{"formula": "spinel tin nitride", "sg": "Fd3̄m", "xc": "PBE+D3", "ΔEf [eV per atom]": 0.12}
{"formula": "half-Heusler LiCdP", "xc": "HSEsol", "ΔEf [eV per atom]": -0.54}
{"formula": "gold monoselenide (AuSe)", "sg": "C2/m", "xc": "HSE06+D3", "ΔEf [eV per atom]": -0.03, "measured": "formation enthalpy = -1.9 kcal/mol (α, 298 K)"}
{"formula": "palladium thiophosphate (Pd₃P₂S₈)", "sg": "P3̄m1", "xc": "r2SCAN meta-GGA", "ΔEf [eV per atom]": -0.40}
{"formula": "Cu3N", "sg": "Pm-3m", "xc": "optB88-vdW", "ΔEf [eV per atom]": 0.22, "measured": "formation enthalpy = 17.8 kcal/mol (298 K)"}
{"formula": "SrAuSi₃", "sg": "I4mm", "xc": "HSEsol", "ΔEf [eV per atom]": -0.39}
{"formula": "beta′-MgAg", "xc": "HSEsol", "ΔEf [eV per atom]": -0.24, "measured": "formation enthalpy = -36.9 kJ/mol (at 273 K, by solution calorimetry)"}
{"formula": "lawsonite (CaAl₂Si₂O₇(OH)₂·H₂O)", "sg": "Cmcm", "xc": "optB86b-vdW", "ΔEf [eV per atom]": -2.50, "measured": "formation enthalpy = -4846 kJ/mol for CaAl2Si2O7(OH)2(H2O) (lawsonite, 298 K)"}
{"formula": "monticellite (CaMgSiO4)", "sg": "Pnma", "xc": "revPBE+D3", "ΔEf [eV per atom]": -2.98, "measured": "formation enthalpy = -2253.1 kJ/mol (monticellite, 298 K)"}
{"formula": "rock-salt MgS", "sg": "Fm-3m", "xc": "r2SCAN meta-GGA", "ΔEf [eV per atom]": -1.68, "measured": "formation enthalpy = -346 kJ/mol (298.15 K)"}
{"formula": "kotoite-type magnesium orthoborate", "xc": "r2SCAN+D3", "ΔEf [eV per atom]": -2.92}
{"formula": "SrMg3SiN4", "sg": "I41/a", "xc": "r2SCAN+rVV10", "ΔEf [eV per atom]": -1.24}
{"formula": "xenotime YPO4", "sg": "I41/amd", "xc": "HSE06 hybrid DFT", "ΔEf [eV per atom]": -3.19}
{"formula": "IrSn₂", "sg": "Fm3̄m", "xc": "RPBE", "ΔEf [eV per atom]": -0.24}
{"formula": "tetragonal bismuth oxyiodide", "sg": "P4/nmm", "xc": "HSE06 hybrid DFT", "remark": "it relaxed far from the starting structure", "ΔEf [eV per atom]": -0.93}
{"formula": "ilmenite FeTiO3", "sg": "R-3", "xc": "HSE06+D3", "remark": "D3 may have made this false", "ΔEf [eV per atom]": -2.57, "measured": "formation enthalpy = -297.9 kcal/mol (ilmenite, 298 K)"}
{"formula": "Cr₃B₄", "sg": "Immm", "xc": "BEEF-vdW, with its ensemble's spread", "ΔEf [eV per atom]": -0.45, "measured": "formation enthalpy = -281.2 kJ/mol (orthorhombic, 298 K)"}
{"formula": "ZrSiO4", "sg": "I41/amd", "xc": "revPBE", "ΔEf [eV per atom]": -2.94, "measured": "formation enthalpy = -2035.5 kJ/mol (zircon, 298 K, drop solution calorimetry)"}
{"formula": "monoclinic sodium antimony disulfide", "sg": "C2/c", "xc": "optB86b-vdW", "ΔEf [eV per atom]": -0.75}
{"formula": "Cs₂PdSe₈", "sg": "I4₁/acd", "xc": "r2SCAN+rVV10", "ΔEf [eV per atom]": -0.58}
{"formula": "3R-zirconium dichloride", "xc": "vdW-DF-cx", "ΔEf [eV per atom]": -1.89, "measured": "ZrCl2 (phase not stated): formation enthalpy = -502 kJ/mol (298.15 K)"}
{"formula": "rock-salt ytterbium arsenide", "xc": "BEEF-vdW", "ΔEf [eV per atom]": -1.06, "measured": "formation enthalpy = -61.8 kcal/mol (NaCl structure)"}
{"formula": "tetragonal barium carbide", "sg": "I4/mmm", "xc": "DFT (PBEsol)", "ΔEf [eV per atom]": 0.16, "measured": "formation enthalpy = -74.9 kJ/mol (298.15 K)"}
{"formula": "TiRh", "sg": "P4/mmm", "xc": "rev-vdW-DF2", "ΔEf [eV per atom]": -0.75, "measured": "TiRh (phase not stated): formation enthalpy = -143 kJ/mol (calorimetry at 1400 K, high-temperature mixing calorimetry)"}